DFT results

| Compound | Symmetry | Case | Method | Remark | Result | measured |
|---|---|---|---|---|---|---|
| monoclinic Ga4AlN5 | Cm, No. 8 | - | PET-OMat-S+D3(BJ) (machine-learned potential) | without LO-TO splitting | highest optical phonon frequency at Γ 719 cm-1 | - |
| h-BN | - | (0001)-plane biaxial strain: +3%, cell clamped out of plane | LDA | - | strain energy per atom 51.44 meV atom⁻¹; half-trace of the in-plane stress tensor (compression negative) 29.54 GPa | - |
| cubic NiRu3Si8 | Pm-3m, No. 221 | - | LDA | without LO-TO splitting | highest optical phonon frequency at Γ 378 cm-1 | - |
| tetragonal W5Co3Pt2 | P4/mmm, No. 123 | - | PBE | - | mean atomic volume 14.1 Å³ per atom | - |
| beta-KBiS2 | - | - | GW (G₀W₀@PBEsol) | - | theoretical VBM–CBM gap 2.13 eV | optical gap = 1.55 eV (at room temperature, by diffuse reflectance, on a powder) |
| MgLiBi | P4/nmm | - | PBEsol | - | cell parameter a 4.324 Å; c-axis length 7.296 Å; crystal density 5.849 g/cc; avg. NN distance rNN 2.885 Å | - |
| InAl3Sb4 | P-4m2 | - | LDA | - | mean atomic volume 29.9 Å³ per atom | - |
| tetragonal RhNi3CuAl5 | P4mm, No. 99 | - | r2SCAN | - | density of states N(E) averaged over approximately EF ± 0.2 eV 0.343 states/eV per atom | - |
| spinel CoRh2O4 | - | (001)-plane biaxial strain: -2.25%, cell clamped out of plane | PBE | - | magnetization M 0.43 μ_B/atom | - |
| 3C-SiC | F-43m, No. 216 | - | SCAN | - | mean atomic volume 10.3 Å³ per atom | volume = 10.35 Å³/atom (diffraction) |
| rhombohedral Li2TaNbO6 | R3, No. 146 | - | HSE06@PBE | - | theoretical VBM–CBM gap 5.46 eV | - |
| cubic Ta3SiC4 | P-43m, No. 215 | - | PET-OMAD-S (machine-learned potential) | - | mean atomic volume 13.0 Å³ per atom | - |
| tetragonal SrZrPd4Ga4 | P4mm, No. 99 | (001)-plane biaxial strain: -4.5%, cell clamped out of plane | PBE | - | avg. NN distance rNN 2.561 Å; distance from strontium to the closest atom in its first coordination shell 3.079 Å; maximum distance from Sr to its first-shell neighbors 3.447 Å | - |
| NaLiO2 | P63/mmc | - | PBEsol | doubtful | hole effective mass (harmonic mean over directions) 2.226 m_0 | - |
| YScCl6 | R3 | - | LDA | - | theoretical lowest direct bandgap 3.936 eV | - |
| Sc2AlBiO6 | R3 | R3 order with 25% unlike pairs | MACE-MPA-0+D3(BJ) (machine-learned potential) | - | mean atomic volume 11.6 Å³ per atom | - |
| FeSi-type RuSi | P213 | at 1.5 GPa | PET-OMat-S (machine-learned potential) | without LO-TO splitting | highest optical phonon frequency at Γ 433 cm-1 | - |
| hexagonal W3MoS8 | P-6m2, No. 187 | - | PBE+D3(BJ) | - | cell parameter a 3.152 Å; c-axis length 24.23 Å; crystal density 7.198 g/cc; avg. NN distance rNN 2.405 Å | - |
| alpha-cristobalite SiO2 | - | [110]–[001] shear strain: +2.25% | BKS (force field) | - | strain energy per atom 1.499 meV atom⁻¹; σ_shear 1.623 GPa | - |
| monoclinic KH2PO3S | Cm, No. 8 | (100) biaxial strain, ε = +2% | rSCAN | - | effective mass of electrons 0.46 m_0 | - |
| orthorhombic AgMg2GaSe4 | Pmn2_1, No. 31 | (010) biaxial strain, ε = +2.4% | optB86b-vdW | - | hole effective mass (harmonic mean over directions) 0.445 m_0 | - |
| cubic Li2CuBi | Fm-3m, No. 225 | - | vdW-DF-cx | - | density of states N(E) averaged over approximately EF ± 0.2 eV 0.333 states/eV per atom; Fermi velocity averaged over the Fermi surface 7.261 10⁵ m/s | - |
| InSbTe3 | - | two-dimensional (2D) nanosheet | PBEsol | doubtful | E_vac − E_VBM 4.85 eV | - |
| trigonal BeZnSeTe | P3m1, No. 156 | (0001) biaxial strain, ε = -3% | GLLB-SC | - | theoretical lowest direct bandgap 1.975 eV | - |